Simulation summary

When orthorhombic Nb2O5 (space group Pmm2) (biaxially strained by +1.6% in the (010) plane) is calculated with HSE06@PBE, the computed lowest direct bandgap is 3.942 eV. When unstrained Nb2O5 (orthorhombic, Pbam) is measured, the band gap is 3.5 eV. We ran DFT-LDA on cubic RuFe (space group Pm-3m) (remark: not the ground state) and found that its ΔEf is 0.24 eV atom⁻¹. When rhombohedral ordered In0.8Ga0.2As0.4Sb0.6 (space group R3m) is calculated with PET-OMAD-S (machine-learned potential), the mean atomic volume is 30.8 Å^3/atom. When trigonal TiS2 (space group P-3m1) (biaxially strained by +0.5% in the (0001) plane) is calculated with DFT (PBEsol), the mean carrier speed at the Fermi energy is 3.393 10⁵ m/s. When BaPbTiSnO6 (space group F-43m) (+2.4% uniaxial strain along [001], other dimensions held) is calculated with HSEsol, the computed lowest direct bandgap is 4.006 eV. We ran DFT (PBEsol) on SnO2 (space group P3121) (-0.5% biaxial strain in the (10-10) plane) and found that its mean atomic volume is 16.8 Å^3/atom. As measured, unstrained SnO2 (P42/mnm) has a volume of 11.92 Å³/atom (diffraction). When Li2N2S3O3 (space group C2) (+1% uniaxial strain along [100]) is calculated with PBE+D3 (remark: doubtful), the hole eff. mass (directional harmonic avg.) is 1.764 m₀. We ran SevenNet-0 (machine-learned potential) on Fe3CoNi2 (space group C2/m) and found that its ΔEf is -0.05 eV atom⁻¹.